Simulation summary

Ruddlesden-Popper distrontium titanate, (110) in-plane biaxial strain of +2% / LAK / volume 14.4 Å³/atom; vs observed: unstrained Sr2TiO4 (I4/mmm): volume = 13.58 Å³/atom (diffraction)
WMoAl10 (space group P312), -2% biaxial strain in the (0001) plane / GGA-PBE / density of states within about 0.4 eV of the Fermi level 0.185 states/eV per atom / energy relative to the unstrained cell 11.58 meV/atom / mean in-plane stress, positive in tension -6.134 GPa
MnZnTe2 (space group P-6m2, no. 187) / GGA-PBEsol / net magnetic moment 1.22 μB/atom
Li3VF7 (space group R3m, no. 160) / PBE+U / formation energy -3.13 eV/atom
Ca4Mn4P3 (space group Cmcm, no. 63) / GGA-PBE / net magnetic moment 0.00 μB/atom
Be5Fe2Al4 (space group C2/m, no. 12), (001) in-plane biaxial strain of -1.2% / GGA-PBE / density of states within about 0.4 eV of the Fermi level 0.379 states/eV per atom / energy relative to the unstrained cell 3.250 meV/atom / mean in-plane stress, positive in tension -3.852 GPa
Sn7Si5 (space group P3m1), -3% biaxial strain in the (0001) plane / GGA-PBE / volume 28.2 Å³/atom
GdCuAl (space group P63/mmc, no. 194) / GGA-PBEsol / density of states within about 0.2 eV of the Fermi level 0.902 states/eV per atom / spin polarisation near the Fermi level 3.44 % / largest spin moment on one atom 6.977 μB
MgTi2O4 spinel (space group Fd-3m, no. 227), (001) in-plane biaxial strain of -1.6% / r²SCAN / density of states within about 0.4 eV of the Fermi level 0.569 states/eV per atom / energy relative to the unstrained cell 4.170 meV/atom / mean in-plane stress, positive in tension -3.697 GPa
Ga2AlAs3 (space group P3m1), +0.8% biaxial strain in the (0001) plane / GGA-PBEsol / lattice constant a 4.055 Å / lattice constant c 9.809 Å / density 4.650 g/cm³ / mean distance to the nearest neighbour 2.465 Å / shortest distance from Ga to its first shell of neighbours 2.462 Å / longest distance from Ga to its first shell of neighbours 2.479 Å
PbAl2HfO6 (space group P-3m1, no. 164) / SevenNet-l3i5 (machine-learned potential) / elastic constant C44 78.58 GPa
CdMn2O3 (space group C2/m), spins alternating (010) planes / GGA-PBEsol (remark: doubtful) / density of states within about 0.4 eV of the Fermi level 0.179 states/eV per atom
CdZnAl4O8 (space group F-43m, no. 216) / mBJ / hole mass (harmonic mean over directions) 1.165 m_e
TaWO5 (space group Amm2, no. 38) / GGA-PBEsol / lattice constant a 3.831 Å / lattice constant b 3.819 Å / lattice constant c 12.93 Å / density 7.808 g/cm³ / mean distance to the nearest neighbour 1.919 Å / shortest distance from O to its first shell of neighbours 1.877 Å
ordered Si0.375Ge0.625 (space group P-43m, no. 215), (001) in-plane biaxial strain of -1% / GGA-PBE / volume 22.2 Å³/atom
L10 NiFe (space group P4/mmm, no. 123), initial symmetry P4/mmm / MACE-MPA-0 (machine-learned potential) / formation energy -0.05 eV/atom
CdZn5Te6 (space group C222, no. 21) / MACE-MPA-0 (machine-learned potential) / shear modulus (Hill average) 23.12 GPa / Young's modulus (Hill average) 60.35 GPa / Poisson's ratio (Hill average) 0.305 / longitudinal speed of sound in a polycrystal 3.682 km/s / transverse speed of sound in a polycrystal 1.951 km/s / elastic Debye temperature 215.2 K
CsCl-type YRh / r²SCAN / lattice constant a 3.415 Å / density 7.995 g/cm³ / mean distance to the nearest neighbour 2.958 Å; vs observed: a = 3.41 Å (CsCl type, 298 K)
ZrTaS3Te (space group P3m1, no. 156) / LDA / volume 20.5 Å³/atom
Hf2GeSiO8 (space group I-4m2) / GGA-PBE / volume 11.5 Å³/atom
Sn3Ge2Si (space group Imm2, no. 44) / PET-OMat-S (machine-learned potential) / bulk modulus 47 GPa
alpha-tin(II) oxide / rev-vdW-DF2 / shear modulus (Hill average) 24.37 GPa / Young's modulus (Hill average) 60.58 GPa / elastic constant C11 93.53 GPa / elastic constant C12 83.70 GPa / elastic constant C13 14.22 GPa
WTiO4 (space group Cmmm, no. 65) / GGA-PBEsol (remark: doubtful: it includes the strain energy of another functional's geometry) / formation energy -2.48 eV/atom
ZrTi3Si8 (space group Pmm2) / r²SCAN / calculated band gap 0.00 eV
Si3H (space group P-3m1), +1% biaxial strain in the (0001) plane / rev-vdW-DF2 / lattice constant a 3.891 Å / lattice constant c 11.20 Å / density 1.929 g/cm³ / mean distance to the nearest neighbour 1.939 Å / shortest distance from Si to its first shell of neighbours 1.505 Å / longest distance from Si to its first shell of neighbours 2.381 Å
Cr2CO (space group R-3m) / PET-OMat-S (machine-learned potential) (remark: not the ground state) / elastic constant C44 112.4 GPa / Poisson's ratio (Hill average) 0.189 / longitudinal speed of sound in a polycrystal 7.365 km/s / transverse speed of sound in a polycrystal 4.560 km/s / elastic Debye temperature 691.4 K
GeSiN2O (space group P21, no. 4), (001) in-plane biaxial strain of +1.2% / GGA-PBE / mean electron effective mass 0.42 m_e
ZnSe (space group P6222) / PBE+D3(BJ) / volume 20.3 Å³/atom; vs observed: ZnSe (F-43m): volume = 22.76 Å³/atom (diffraction)
VNiSi (space group F-43m, no. 216) / PET-OMat-S (machine-learned potential) / volume 13.6 Å³/atom
Lu2Bi2AsCl (space group P3m1) / PBE+D3(BJ) / volume 27.5 Å³/atom
Ag2PdBr4 (space group P4/mmm) / HSE06@PBE / calculated band gap 1.47 eV
Ge2Sc2O5 (space group P-3m1, no. 164) / LDA / mean electron effective mass 0.61 m_e